Calculated properties

Crystal; Symmetry; Method; Volume [Å³ per atom]; measured
Cd2Mg3ZnO6; Cm; MACE-MPA-0 (machine-learned potential); 13.7; -
orthorhombic ZrGaP2F; Amm2; PET-MAD-S 1.6+D3(BJ) (machine-learned potential); 18.8; -
HfSiC2; P3m1; GGA-PBE; 13.3; -
rock salt tin monosulfide; -; GGA-PBE; 24.9; volume = 24.39 Å³/atom (diffraction)